Computed values

Q: What does r2SCAN meta-GGA give for anti-CdI2-type Ta2C?
A: The bulk resistivity at room temperature is 14.0 micro-ohm cm.
Measurements on Ta2C (P-3m1) find a resistivity of 49 μΩ cm (293 K).

Q: What does GGA-PBEsol give for Rh3LuB (Pm-3m) (keeping the ScRh3B lattice)?
A: The bulk resistivity at room temperature is 19.2 micro-ohm cm.

Q: What does GGA-PBEsol give for fcc Ca (Fm-3m) (-4.5% biaxial strain parallel to (001)) (remark: doubtful)?
A: The bulk resistivity at room temperature is 13.5 micro-ohm cm.
Experiment gives unstrained Ca (Fm-3m) a resistivity of 3.4 μΩ cm.

Task: estimate the GGA-PBEsol result for Ta2Si (I4/mcm) (4 GPa).
Answer: bulk resistivity at room temperature 35.5 micro-ohm cm
In experiments on Ta2Si (I4/mcm) at ambient pressure, the resistivity is 124 μΩ cm (293 K).

Task: estimate the GGA-PBEsol result for ZrHfCN (P4/mmm).
Answer: bulk resistivity at room temperature 12.5 micro-ohm cm

Q: What does r2SCAN meta-GGA give for NaCl-type LaS?
A: The bulk resistivity at room temperature is 18.2 micro-ohm cm.
Measurements on it find a resistivity of 30 μΩ cm (NaCl type).

Q: What does GGA-PBEsol give for fcc Pt (sheared by +1.2% between the [110] and [001] axes)?
A: The bulk resistivity at room temperature is 8.2 micro-ohm cm.
In experiments on unstrained Pt (fcc, Fm-3m), the resistivity is 11 μΩ cm (293 K).

Q: What does GGA-PBEsol give for B2 RuTi (Pm-3m) (+3% (110) biaxial strain, out-of-plane dimension fixed)?
A: The bulk resistivity at room temperature is 6.5 micro-ohm cm.

Task: estimate the GGA-PBEsol result for Rh3Pt (P-6m2).
Answer: bulk resistivity at room temperature 12.1 micro-ohm cm

Q: What does GGA-PBEsol give for AlCu (P-6m2)?
A: The bulk resistivity at room temperature is 7.7 micro-ohm cm.
In the lab, AlCu (C2/m) shows a resistivity of 11.4 μΩ cm.

Q: What does r2SCAN meta-GGA give for RuTiWTa (F-43m) (keeping the TaWMoRu lattice)?
A: The bulk resistivity at room temperature is 10.7 micro-ohm cm.

Task: estimate the r2SCAN meta-GGA result for hexagonal close-packed Os (+1.6% (0001) biaxial strain, out-of-plane dimension fixed).
Answer: bulk resistivity at room temperature 8.7 micro-ohm cm
Experimentally, unstrained Os (P63/mmc) has a resistivity of 8.1 μΩ cm (polycrystal, 273 K, handbook value).